DFT results

Crystal, Space group, System, experimental value, Method, Remark, Result
cubic Sr2LuFeO6, Fm-3m, -, -, vdW-DF-cx, not the ground state, maximum spin magnetic moment on a single atom 2.321 μB
hexagonal TaMo2AlB8, P6/mmm, -, -, MS2, doubtful: it includes the strain energy of another functional's geometry, heat of formation -0.30 eV atom⁻¹
NiAu2CuSn2, Immm, +1.5% uniaxial strain along [001], -, PET-OMat-S (machine-learned potential), -, softest optical mode frequency at q = 0 (negative if unstable) 49.25 cm⁻¹
trigonal InAl2P3, P3m1, ε_biax = +0.5% in the (0001) plane, -, SCAN, -, computed Eg^dir 2.357 eV
trigonal ordered Ga0.125Al0.875As, P3m1, -, -, DFT-PBEsol, -, atomic volume 22.8 Å^3/atom
WMoSe4, R3m, -, "WMoSe4 (alloy, P63/mmc): smallest direct gap 1.56 eV (optical absorption at room temperature)", evGW0@r²SCAN, -, computed Eg^dir 1.996 eV
trigonal NaSrScF6, P312, -, -, SCAN, doubtful: it includes the strain energy of another functional's geometry, heat of formation -3.96 eV atom⁻¹
In2Ga2AlP5, I-4m2, -, -, DFT-PBEsol, -, heat of formation -0.34 eV atom⁻¹
monoclinic In2BiSbS2, Cm, -, -, SevenNet-0+D3(BJ) (machine-learned potential), without LO-TO splitting, ω_max(Γ) 251 cm⁻¹
cubic TiNiCuAl, F-43m, -, -, MS-B86bl, -, atomic volume 13.0 Å^3/atom
Sb3Ga2PAs4, Imm2, -, -, DFT-r2SCAN, -, softest optical mode frequency at q = 0 (negative if unstable) -36.68 cm⁻¹
Zn2NF, I41/amd, -, -, DFT-PBEsol, -, atomic volume 11.0 Å^3/atom